- Al2SeS2 (space group #156): r²SCAN+rVV10 mass per unit volume 3.16 g/cm³, energy above the convex hull of competing phases 27 meV per atom, E_coh per atom 4.41 eV/atom
- FeTlO2 (space group #160): r²SCAN+U total magnetic moment per atom 0.00 Bohr magnetons per atom
- BaS8 (space group C2): DFT (r2SCAN) cell volume per atom 29.1 Å3/atom
- MgCa2N (space group #166): DFT (r2SCAN) mass per unit volume 2.06 g/cm³, energy above the convex hull of competing phases 61 meV per atom, E_coh per atom 3.31 eV/atom, density of states at the Fermi energy 0.31 per eV per atom
- LuTe2 (space group #12): DFT (r2SCAN) shear elastic modulus 20 GPa, Young's modulus 49 GPa
- Os2Y (space group #227): DFT (r2SCAN) ΔE_f -0.28 eV/atom; vs observed: Os2Y (P63/mmc): formation enthalpy = -74.4 kJ/mol (powder, direct synthesis calorimetry at 1473 K)
- Hf3BN2(105) (space group #71): DFT (r2SCAN) work function φ 2.86 eV
- TiO (space group #189): DFT (r2SCAN) total magnetic moment per atom 0.00 Bohr magnetons per atom
- VTa3C4 (space group #65): DFT (r2SCAN) total magnetic moment per atom 0.00 Bohr magnetons per atom
- ThNi2Si2 (space group P4/nmm), (100) surface, no spin: DFT (r2SCAN) specific surface energy 1.77 J m⁻²
- AlGa2Pt2(01-11) (space group #164): DFT (r2SCAN) work function φ 4.53 eV
- ZnCu2O3 (space group #119): r²SCAN+U total magnetic moment per atom 0.00 Bohr magnetons per atom